Crystal & Space group & System & Functional & Remark & Result & expt. \\
\hline
Hf2Zr3N5 & C2/m, No. 12 & - & SevenNet-0 (machine-learned potential) & - & isotropic shear modulus μ (Hill approximation) 97.57 GPa; Hill Young's modulus E_H 261.0 GPa; polycrystalline Poisson's ratio ν (Hill average) 0.338 & - \\
VS2 & P63/mmc & sheet, 1 layer & PBE+D3(BJ) & - & density of states within about 0.2 eV of the Fermi energy 0.342 states/eV per atom; spin polarization around the Fermi energy -8.47 %; max. atomic spin moment m_s 0.868 μ_B & - \\
face-centered cubic Ti & - & - & WC & - & atomic volume 16.8 Å³ per atom & Ti (P63/mmc): volume = 17.66 Å³/atom (diffraction) \\
ZrGeSi4N8 & Pm, No. 6 & - & GFN1-xTB (tight binding) & - & Debye temperature from elastic wave velocities 519.8 K & - \\
Sc2ZnO4 & Fd-3m, No. 227 & - & DFT-LDA & - & atomic volume 11.4 Å³ per atom & - \\
zinc-blende ZnS & F-43m & (110) surface, 3.8 Å film & PBE0@PBE & - & calculated electronic band gap 4.76 eV & bulk ZnS (β, F-43m): band gap = 3.6 eV (0 K) \\
MoN & P63/mmc, No. 194 & P-on-N substitution, 1 in 16 & DFT (PBEsol) & - & substitution energy E_sub 1.95 eV & - \\
Mg4TeSe3 & P-43m, No. 215 & Cl-on-Se substitution, 1 in 12 & DFT-LDA & doubtful: the moment doesn't fit the electron count, so bands are partly filled on this k-mesh & total magnetization of the cell 0.750 μ_B; max. atomic spin moment m_s 0.083 μ_B & - \\
GaAlB2N4 & Cm, No. 8 & - & DFT (PBE) & - & conduction-band effective mass 0.73 m_0 & - \\
(11-20) Ga5As4Sb surface & R3m, No. 160 & 8.1 Å film & WC & - & VBM depth below vacuum 4.81 eV & - \\
Na2Mn2AsSb & P4mm, No. 99 & P-on-As substitution, 1 in 4 & DFT (PBEsol) & - & total magnetization of the cell 0.000 μ_B; max. atomic spin moment m_s 3.430 μ_B & - \\
BaTa2O6 & Pbam, No. 55 & - & DFT (PBE) & - & ΔE_f -3.08 eV/atom & - \\
rhombohedral InSe & - & freestanding sheet, 1 layer & HSE06 hybrid DFT & - & calculated minimum direct band gap 2.510 eV & bulk InSe (rhombohedral, R3m): smallest direct gap = 1.35 eV \\
trirutile MgSb2O6 & - & - & r2SCAN meta-GGA & - & atomic volume 11.2 Å³ per atom & volume = 10.97 Å³/atom (diffraction) \\
(110) TiN surface & - & 9.0 Å film & DFT (PBEsol) & doubtful: it includes the strain energy of another functional's geometry & specific surface energy 2.92 J/m^2 & - \\
TiPt2S2Se4 & P3m1 & - & DFT-LDA & - & density of states within about 0.4 eV of the Fermi energy 0.300 states/eV per atom & - \\